DFT results

hexagonal CaRh3B2 (space group P6/mmm) by DFT (r2SCAN) → negative of the reaction energy for N2 uptake 2.74 eV per molecule, N2 uptake by weight in the first reaction step 7.6 %
SnSi2O6 (space group C2/c) by an optimally tuned hybrid with spin-orbit coupling → calculated Eg 6.97 eV
NiAs-type NiBi (space group P63/mmc) by DFT (r2SCAN) (remark: with spin-orbit coupling) → energy relative to the most stable decomposition products 85 meV atom⁻¹
triclinic AsS5Br (space group P1) by a photovoltaic cell's simulation (drift-diffusion, with HSE06's gap and AMSET on r²SCAN's bands) → optical-to-electrical conversion efficiency under 405 nm laser irradiation 0.00 %
WCoB (space group Pnma), (013) surface, no spin by DFT (r2SCAN) → surface energy γ 3.72 J/m²
trigonal Ti3MoGa2 (10-10) (space group P-3m1) by DFT (r2SCAN) → WF 3.98 eV
chalcopyrite magnesium germanium arsenide by DFT (r2SCAN) → calculated density 4.16 g/cm^3, energy relative to the most stable decomposition products 8 meV atom⁻¹, crystal binding energy relative to isolated atoms 3.19 eV per atom
orthorhombic LiCaSb (102) (space group Pnma) by DFT (r2SCAN) → surface energy γ 0.73 J/m²
Sc2CoGe2 (space group C2/m) by DFT (r2SCAN) → B0 111 GPa
orthorhombic Sn3SbTe2 (space group Pnma) by hybrid DFT (HSE06) → calculated Eg 0.00 eV
Ca2MoO4 (space group Pbca) by DFT (r2SCAN) → magnetic moment 0.00 μ_B/atom
K2ZnTe2 (space group Ibam), gap: G0W0, wavelength: 589, thickness: 500 by an independent-particle absorption spectrum (r²SCAN+rVV10, shifted to G0W0's gap) → calculated offset of the absorption edge above Eg 0.33 eV, refractive index at a wavelength of 589 nm 2.20, double refraction for 589 nm light 0.117
cubic Fe11Si5 (space group Pm-3m) by DFT (r2SCAN) → calculated density 7.39 g/cm^3, energy relative to the most stable decomposition products 64 meV atom⁻¹, crystal binding energy relative to isolated atoms 4.83 eV per atom, DOS at EF 0.53 per eV per atom
rhombohedral Ge4As2Te7 (space group R-3m) by r²SCAN+rVV10 → calculated density 6.27 g/cm^3, energy relative to the most stable decomposition products 37 meV atom⁻¹, crystal binding energy relative to isolated atoms 3.06 eV per atom; vs measured: density = 6.3 g/cm³ (trigonal, X-ray density)
monoclinic Mn2ZrF8·6H2O (space group C2/c) by r²SCAN+U+rVV10 → B0 49 GPa
triclinic CoC2PO4NH6 (space group P-1) by hybrid DFT (HSE06) → calculated direct gap Eg^dir 5.21 eV
cubic LiPdH3 (space group Pm-3m) by DFT (r2SCAN) → ΔEf -0.30 eV per atom
monoclinic BiSb3S6 (space group P2_1/m) by the RPA on formation and cohesion (on r²SCAN's orbitals) → ΔEf^RPA -0.335 eV per atom, cohesive energy in the random-phase approximation 3.05 eV per atom
rhombohedral strontium orthoborate (space group R-3c) by derived from diffusion Monte Carlo on cohesion (with LDA's fixed nodes) and from the RPA on formation and cohesion (on r²SCAN's orbitals) → RPA underestimate of E_coh 0.25 eV per atom
tetragonal Nb5Se2 (space group I4/mmm) by optB86b-vdW → magnetic moment 0.00 μ_B/atom
Mn3TeO6 (space group R-3) by hybrid DFT (HSE06) → magnetic moment 0.00 μ_B/atom
TiCoBi (space group F-43m) by DFT (r2SCAN) → modulus of rigidity 62 GPa, elastic modulus 162 GPa
Ba2AgScO4 (space group P4/mmm) by hybrid DFT (HSE06) → calculated direct gap Eg^dir 3.31 eV, calculated band-gap energy (incl. SOC) 3.12 eV
CaAl2O4 (space group P21/m) by DFT (r2SCAN) → volume 10.3 Å3/atom; vs measured: CaAl2O4 (P21/c): volume = 12.73 Å³/atom (diffraction)
rhombohedral Mg2MnWO6 (space group R3) by r²SCAN+U → highest magnetic moment on any atom 4.10 μ_B, saturation magnetization 0.00 T, ferromagnetic stabilization energy relative to the lowest competing magnetic order -3 meV per magnetic atom
Mo2N (space group I41/amd), (100) surface by DFT (r2SCAN) → WF 3.96 eV; vs measured: Mo2N (phase not stated): work function = 5.33 eV
B1 scandium monoselenide by r²SCAN+rVV10 → volume 20.1 Å3/atom; vs measured: volume = 20.09 Å³/atom (diffraction)
Mn3FeS6 (space group R-3) by derived from the RPA on formation and cohesion (on r²SCAN's orbitals) → gravimetric heat of formation (RPA, exothermic positive) 1.732 kJ/g
tetragonal Zr2RhAu3 (space group P4mm) by DFT (r2SCAN) → calculated density 13.37 g/cm^3, energy relative to the most stable decomposition products -15 meV atom⁻¹, crystal binding energy relative to isolated atoms 5.23 eV per atom, DOS at EF 0.52 per eV per atom
cubic Sr2FeH6 (111) (space group Fm-3m), spin-restricted by DFT (r2SCAN) → surface energy γ 0.57 J/m²
orthorhombic cesium tetrathiotungstate (space group Pnma) by r²SCAN+rVV10 → ΔEf -1.22 eV per atom
monoclinic Na2GeS3 (space group P2_1/c) by r²SCAN+rVV10 → ΔEf -1.00 eV per atom